orthorhombic NbW (010) (space group Cmmm, no. 65), 6.8 Å thick film | PBEsol+SOC | work function Φ 4.78 eV
orthorhombic C3GePb2Si2 (space group Fmm2, no. 42) | vdW-DF-cx (remark: doubtful: it includes the strain energy of another functional's geometry) | formation energy 0.79 eV/atom
orthorhombic PtSi2Zr (100) (space group Pmn2_1, no. 31), 4.1 Å thick film | WC | density of states within about 0.2 eV of the Fermi energy 0.461 states/eV per atom
orthorhombic NiSi2Zr (100) (space group Pmn2_1, no. 31), 3.8 Å thick film | DFT (PBE) (remark: doubtful: it includes the strain energy of another functional's geometry) | E_surf 1.55 J/m^2
orthorhombic Ag3Ga2Zn3 (space group Amm2, no. 38), Al(Zn) center (site 1 of 2), 1 out of 12 | DFT (PBEsol) | density of states within about 0.4 eV of the Fermi energy 0.256 states/eV per atom
monoclinic CoGePdSi (100) (space group P2_1, no. 4), 4.7 Å thick film | DFT (PBE) | density of states within about 0.2 eV of the Fermi energy 0.560 states/eV per atom
CuCrS2 (space group R3m), under +3% of biaxial strain in the (0001) plane | WC | largest atomic spin magnetic moment 2.693 μ_B; vs measured: unstrained CuCrS2 (R3m): ordered moment 2.37 μB (for Cr, by neutron diffraction)
monoclinic Cd5MgS3Se3 (space group Pm, no. 6), V(Se)× center (next to 4 Cd), 24-atom cell, μi = μi(pure element) | PET-OMat-S (machine-learned potential) | formation energy 2.64 eV
zinc-blende CTi (110) (space group F-43m, no. 216), 11.6 Å thick film | HSE06 hybrid DFT | computed min. direct gap 0.918 eV
CuGaO2 (space group R3m) | DFT-LDA | density of states within about 0.2 eV of the Fermi energy 0.375 states/eV per atom
trigonal GeMgN2 (space group P3m1, no. 156), biaxially strained by +2% in the ordered crystal's own (0001) plane | LAK | computed widest DOS gap near the Fermi level EF 0.667 eV | computed gap between the highest occupied and lowest unoccupied levels 0.667 eV; vs measured: GeMgN2 (Pna21): band gap 4.28 eV (film, optical transmittance)
monoclinic HfSe6Sn2 (space group C2/m, no. 12), 2D sheet, thickness 1 layer | MACE-MPA-0+D3(BJ) (machine-learned potential) | formation energy -0.60 eV/atom
monoclinic HfO8TiV2 (space group Cm, no. 8) | PBEsol0 | computed gap between the highest occupied and lowest unoccupied levels 3.446 eV | largest atomic spin magnetic moment 0.722 μ_B
monoclinic C5HfNbTa3 (space group Cm, no. 8) | PW91 (remark: doubtful: it includes the strain energy of another functional's geometry) | formation energy -0.22 eV/atom
NaTl-type LiZn (space group Fd-3m), (111) surface, 3.5 Å film | DFT-LDA | work function Φ 3.06 eV
chalcopyrite AgGaSe2 (110), 6.4 Å thick film | HSE06@PBE | ionization potential (IP) 6.45 eV
Pt, V(Pt)× center, cell size N_atoms = 27 | DFT (PBEsol) | density of states within about 0.4 eV of the Fermi energy 1.432 states/eV per atom
SiGe (space group Cm), neutral Si vacancy (site 6 of 6), 36-atom cell | DFT-LDA | mean radial displacement of the defect's first coordination shell (positive outward) -0.270 Å | largest displacement magnitude among host-lattice atoms 0.387 Å
Li4Al3GaO8 (space group P1) | r2SCAN meta-GGA | mass per unit volume 3.113 g/cm3 | ⟨dNN⟩ 1.819 Å | lattice parameter along the a axis 4.913 Å | length of lattice vector b 5.294 Å | cell parameter along the c axis 6.285 Å | average distance between Ga and its 4 nearest neighbours 1.852 Å
3R-MoSSe (space group R3m), sheet, 4 layers | DFT-LDA | cleavage energy 0.30 J/m^2
InLa3, slab cut parallel to the (111) plane, approximately 9 Å thick, with Al on the outermost In sites | optB88-vdW | density of states within about 0.2 eV of the Fermi energy 1.413 states/eV per atom
TiCrC2 (space group R-3m), (11-20) surface, 8.8 Å film | DFT (PBEsol) (remark: doubtful) | density of states within about 0.2 eV of the Fermi energy 0.454 states/eV per atom
trigonal BGaN2 (11-20) (space group P3m1, no. 156), 4.3 Å thick film | r2SCAN+rVV10 | conduction band minimum below the vacuum level 3.55 eV
W (111), 10.0 Å thick film | SevenNet-0 (machine-learned potential) | E_surf 4.57 J/m^2; vs measured: W (Im-3m): mean surface energy 2.9 J/m²